{"compound": "Al4Ni3", "space_group": "No. 65", "method": "DFT-r2SCAN", "average volume per atom [A^3/atom]": 12.9}
{"compound": "Al3SbO6", "space_group": "No. 36", "method": "r2SCAN+rVV10", "average volume per atom [A^3/atom]": 11.5}
{"compound": "Mn2CoO5", "space_group": "No. 74", "method": "r2SCAN+U", "average volume per atom [A^3/atom]": 10.6}
{"compound": "AlIrHf", "space_group": "No. 62", "method": "DFT-r2SCAN", "average volume per atom [A^3/atom]": 17.0}
{"compound": "K5Ti6Te12", "space_group": "C2/m", "method": "r2SCAN+rVV10", "average volume per atom [A^3/atom]": 30.3}
{"compound": "PtCaOF2", "space_group": "No. 14", "method": "DFT-r2SCAN", "average volume per atom [A^3/atom]": 13.3}
{"compound": "Mo2S5", "space_group": "P3m1", "method": "r2SCAN+rVV10", "average volume per atom [A^3/atom]": 18.8}
{"compound": "SnMgP2", "space_group": "No. 122", "method": "DFT-r2SCAN", "average volume per atom [A^3/atom]": 25.0}
{"compound": "Al2Te2S", "space_group": "No. 9", "method": "r2SCAN+rVV10", "average volume per atom [A^3/atom]": 29.1}
{"compound": "SiTe3", "space_group": "No. 145", "system": "without spin polarization", "method": "r2SCAN+rVV10", "average volume per atom [A^3/atom]": 33.9}
{"compound": "InGa3Sb4", "space_group": "P-43m", "method": "r2SCAN+rVV10", "average volume per atom [A^3/atom]": 27.7}
{"compound": "indium antimonate (InSbO4)", "space_group": "No. 14", "method": "r2SCAN+rVV10", "average volume per atom [A^3/atom]": 12.1}
{"compound": "Ca3Sr2O5", "space_group": "No. 12", "method": "DFT-r2SCAN", "average volume per atom [A^3/atom]": 15.1}
{"compound": "Y3S5", "space_group": "No. 11", "method": "r2SCAN+rVV10", "average volume per atom [A^3/atom]": 22.5}
{"compound": "Ga2PtSiS6", "space_group": "No. 12", "method": "r2SCAN+rVV10", "average volume per atom [A^3/atom]": 19.6}
{"compound": "VCuNaF7", "space_group": "No. 15", "method": "r2SCAN+U", "average volume per atom [A^3/atom]": 14.2}
{"compound": "lithium iron nitride (Li3FeN2)", "space_group": "No. 72", "method": "DFT-r2SCAN", "average volume per atom [A^3/atom]": 8.6}
{"compound": "Y2ZrN2S2", "space_group": "P2/c", "method": "r2SCAN+rVV10", "average volume per atom [A^3/atom]": 18.1}
{"compound": "zinc gallium telluride (ZnGa2Te4)", "space_group": "No. 7", "method": "r2SCAN+rVV10", "average volume per atom [A^3/atom]": 30.2}
{"compound": "Sn4Pd4VHf3", "space_group": "No. 215", "method": "DFT-r2SCAN", "average volume per atom [A^3/atom]": 20.7}
{"compound": "NbGd2O5", "space_group": "No. 14", "method": "DFT-r2SCAN", "average volume per atom [A^3/atom]": 13.8}
{"compound": "Ga2La2BaAs4", "space_group": "No. 2", "method": "DFT-r2SCAN", "average volume per atom [A^3/atom]": 28.0}
{"compound": "rutile-type zirconia", "method": "DFT-HSE06", "average volume per atom [A^3/atom]": 12.8, "lab value": "ZrO2 (P21/c): volume 11.70 Å³/atom (diffraction)"}
{"compound": "In3Co3P4", "space_group": "No. 4", "method": "r2SCAN+rVV10", "average volume per atom [A^3/atom]": 16.2}